| Compound | Symmetry | Theory | Remark | Computed band gap [eV] | measured |
|---|---|---|---|---|---|
| SrB4O7 | Pmn21 | DFT-r2SCAN | - | 8.01 | optical gap 10.33 eV (orthorhombic Pmn21, optical absorption edge) |
| scheelite-type ReAgO4 | - | DD-r2SCANH with spin-orbit coupling | - | 4.33 | - |
| Al3GaN4 | Pmn21 | DFT-HSE06 | - | 4.98 | Al3GaN4 (alloy, P63mc): band gap 5.2 eV (film, doped, 295 K, photoluminescence) |
| Zr2SrO5 | Cmcm | DFT-r2SCAN | - | 4.57 | - |
| Ba3Tm4O9 | R3 | DFT-r2SCAN | 4f levels left out | 4.23 | - |
| rock-salt PbSe | - | HSE06 with spin-orbit coupling | - | 0.15 | band gap 0.27 eV (powder, diffuse reflectance) |
| cubic perovskite RuBaO3 | Pm-3m | DFT-HSE06 | - | 0.00 | - |
| SnCdCs2Te4 | I-4 | DFT-HSE06 | - | 1.80 | - |